Crystal & Space group & System & Method & Remark & IP [eV] & lab value \\
\hline
rutile SnO2 (100) & P4_2/mnm, No. 136 & 9.7 Å slab & revPBE+D3(BJ) & - & 7.87 & SnO2 (P42/mnm): ionisation energy = 7.9 eV \\
α-NaVO3 (001) & C2/c, No. 15 & 5.5 Å slab & PBEsol & - & 7.34 & - \\
zinc-blende GaAs (110) & - & 14.2 Å slab & HSE06@PBE & - & 5.26 & ionisation energy = 5.5 eV (zinc blende, single crystal, (110) face, cleaved in UHV) \\
ordered Si0.5Ge0.5 (100) & Iba2, No. 45 & H-terminated 13.5 Å slab & r2SCAN+rVV10 & - & 4.25 & - \\
ScCu2InO4 (010) & C2/m, No. 12 & 6.4 Å slab & HSE06 & - & 5.18 & - \\
LuF3 (11-20) & P-3m1, No. 164 & 3.9 Å slab & HSE06@PBE & - & 11.76 & - \\
GaS & - & neutral S vacancy in a sheet, 36-atom cell & r2SCAN+D3(BJ) & - & 6.05 & - \\
In6TeSSe4 & Cm & sheet, 2 layers & LDA & doubtful & 5.61 & - \\
TlNaF2 (11-20) & R-3m, No. 166 & 5.2 Å slab & LDA & - & 4.87 & - \\
ordered Cd0.5Hg0.5S0.5Se0.5 (11-20) & R3m, No. 160 & 8.5 Å slab & HSE03 & - & 6.09 & - \\
cubic ZnTe (110) & - & 10.9 Å slab & PBE0@PBE & - & 6.10 & ionisation energy = 5.75 eV ((110) face) \\
ordered NbAs0.5P0.5 (010) & Imm2, No. 44 & 3.4 Å slab & PBE & - & 4.86 & - \\
Ga2AlAs3 (010) & Imm2, No. 44 & 6.1 Å slab & PBE & - & 5.22 & - \\
PbZrS3 (010) & Pnma, No. 62 & 5.6 Å slab & PBEsol & - & 5.38 & - \\
Sn3GeSi2 (010) & Imm2, No. 44 & H-terminated 8.6 Å slab & revPBE & - & 4.09 & - \\
GaInO3 & R3c & (11-20) surface, 5.3 Å film & r2SCAN & - & 6.98 & - \\
CdBe4Se5 (100) & I-4m2, No. 119 & 3.7 Å slab & PBEsol & - & 5.18 & - \\
Janus SnSSe & P3m1 & sheet, 1 layer & r2SCAN+D3(BJ) & doubtful & 6.30 & - \\
w-BN (11-20) & P6_3mc, No. 186 & 11.5 Å slab & WC & - & 6.76 & - \\
ordered In0.6Al0.4As0.4Sb0.6 (100) & Imm2, No. 44 & 8.9 Å slab & PBE & - & 4.73 & - \\
3R-MoSe2 & R3m, No. 160 & free-standing 2D crystal, number of layers: 2 & LDA & doubtful & 5.32 & - \\
Si3As3N (0001) & P6_3/m, No. 176 & 9.6 Å slab & revTPSS & - & 5.26 & - \\
ordered InP0.5As0.5 (11-20) & P3m1, No. 156 & 8.4 Å slab & PBEsol & - & 5.25 & - \\
ordered Mg0.5Hg0.25Zn0.25Te (11-20) & R3m, No. 160 & 9.1 Å slab & PBE & - & 5.43 & - \\